crystal, space group, system, theory, calculated band gap [eV], expt.
BeZn2SSe2, "P3m1, #156", -, DFT (r2SCAN), 2.5, -
TaVC, P3m1, "(11-20) surface, 7.6 Å film", DFT (PBEsol), 0.0, -
SnSSe, "P6_3mc, #186", -, MS2, 0.9, "SnSSe (alloy, P-3m1): band gap 1.59 eV (nanostructure, diffuse reflectance)"
W2S3Se, P21/m, "sheet, 1 layer", DFT-LDA, 1.8, -